r²SCAN0 run on Sc2InAlN4 (Cmmm), -3% biaxial strain in the (100) plane, other dimensions held finished: calculated electronic band gap = 2.90 eV
HSE06+D3(BJ) run on γ-gallium monoselenide finished: calculated electronic band gap = 1.86 eV; vs experimental value: band gap = 2.0 eV
r²SCAN run on AlB2P2As (I-4m2), (001) biaxial strain, ε = -1% finished: calculated electronic band gap = 0.75 eV
B3LYP run on Al3PAs2 (Imm2), -3% biaxial strain in the (001) plane finished: calculated electronic band gap = 2.51 eV